Experimentally, unstrained Ag2 Ba1 S4 Sn1 (I222) has a volume of 24.78 Å³/atom (diffraction). Within MACE-MPA-0 (machine-learned potential), orthorhombic Ag2 Ba1 S4 Sn1 in I222, no. 23 (uniaxial strain ε = -2.4% along [010]) is found to have a volume of 25.7 A^3/atom.
Within PET-OMat-S (machine-learned potential), GeMo2SiSb2 in P-4m2 (remark: without LO-TO splitting) is found to have a highest Γ-point phonon frequency of 320 cm^-1.
Within PBEsol, L12 Ni$_{3}$Ge (uniaxial [111] strain of +1.6%, laterally clamped) is found to have a theoretical E$_{g}$ of 0.00 eV.
Within PBEsol, triclinic Ag4 S3 Se5 Si2 Zn2 in P1, no. 1 (remark: doubtful) is found to have an ε(0) of 10.3.
Within HSE06, CsK3Pb4O6 in R3 is found to have a volume of 23.8 A^3/atom.
monoclinic As1 Hg1 P1 in Cm, no. 8 was studied in rVV10, where its a equals 6.047 Å, its lattice parameter b equals 3.491 Å, its c-axis lattice parameter equals 7.687 Å, its theoretical density equals 6.500 g/cm³, its mean nearest-neighbor separation equals 2.773 Å and its As–neighbour distance averaged over the 3 closest atoms equals 2.414 Å.
monoclinic Ca1 Pb1 Sn2 Te4 in P2/m, no. 10 was studied in PET-OMAD-S (machine-learned potential), where its B$_{0}$ equals 40 GPa.
monoclinic Ga1 Na1 O8 Se2 in C2/m, no. 12 was studied in HSE06, where its electron effective mass equals 0.50 m₀.